Hf6PtSn [R-3] by PBEsol -> volume 19.8 Å³ per atom
V2ReS4Se2 [P3m1] by HSE06+D3(BJ) -> density of states within about 0.2 eV of the Fermi level 0.124 states/eV per atom, spin polarisation near the Fermi level 96.55 %, largest spin moment on one atom 1.252 μB
CsRbSn2O3 [R-3m] by MACE-MPA-0+D3(BJ) (machine-learned potential) -> formation energy -1.61 eV per atom
Ta7V [Pmmm], (100)-plane biaxial strain: +1.6%, cell clamped out of plane by PET-OMat-S (machine-learned potential) -> energy relative to the unstrained cell 10.94 meV/atom, mean in-plane stress, positive in tension 5.955 GPa
CuCaAlSe3 [Cm] by HSE06 -> formation energy -1.14 eV per atom
Ca2MnO3 [Immm] by WC -> largest spin moment on one atom 4.357 μB
SrMnSn [P4/nmm] by AM05 -> largest spin moment on one atom 3.887 μB
CH8AsN3O4 [P2_1/c] by HSE06+D3 -> lattice constant a 6.023 Å, lattice constant b 13.47 Å, lattice constant c 7.757 Å, density 2.122 g/cm³, mean distance to the nearest neighbour 1.135 Å, β of the conventional cell 91.74 °; vs expt.: a = 6.157, b = 13.705, c = 7.721 Å (single crystal, 295 K, single-crystal X-ray diffraction, on the paper's own axes)